Calculations on AgBiMo4O14 (I4) with r²SCAN + SOC yield a band gap Eg including spin-orbit coupling (r2SCAN) of 2.49 eV.
With r²SCAN + SOC, we obtain for NaSnO(AsO4) (C2/c) a band gap Eg including spin-orbit coupling (r2SCAN) of 3.02 eV.
With r²SCAN + SOC, we obtain for Ba2OTe (Cmcm) a band gap Eg including spin-orbit coupling (r2SCAN) of 1.94 eV. As measured, Ba2OTe (P4/nmm) has an optical gap of 3.0 eV (approximate value).
Calculations on C4H4ON2S (P-1) with r²SCAN + SOC yield a band gap Eg including spin-orbit coupling (r2SCAN) of 3.19 eV.
With r²SCAN + SOC, we obtain for Rb3HClF (P21/m) a band gap Eg including spin-orbit coupling (r2SCAN) of 3.89 eV.
Calculations on Na2CaZn2S4 (C2/m) with r²SCAN + SOC yield a band gap Eg including spin-orbit coupling (r2SCAN) of 2.77 eV.
With r²SCAN + SOC, we obtain for CuScS2 (C2/m) a band gap Eg including spin-orbit coupling (r2SCAN) of 1.20 eV. In experiments on CuScS2 (P3m1), the band gap is 1.8 eV (optical absorption).
Calculations on NaAlAs2O7 (P2_1/c) with r²SCAN + SOC yield a band gap Eg including spin-orbit coupling (r2SCAN) of 3.94 eV.
Calculations on AlP3O9 (P-3c1) with r²SCAN + SOC yield a band gap Eg including spin-orbit coupling (r2SCAN) of 6.56 eV.
Calculations on Ag2HgGeS4 (Pc) with r²SCAN + SOC yield a band gap Eg including spin-orbit coupling (r2SCAN) of 0.85 eV.
With r²SCAN + SOC, we obtain for InS (P63/mmc) a band gap Eg including spin-orbit coupling (r2SCAN) of 1.28 eV. Measurements on InS (orthorhombic, Pnnm) find a band gap of 1.9 eV.
With r²SCAN + SOC, we obtain for NaPbAlF6 (P-31c) a band gap Eg including spin-orbit coupling (r2SCAN) of 5.12 eV.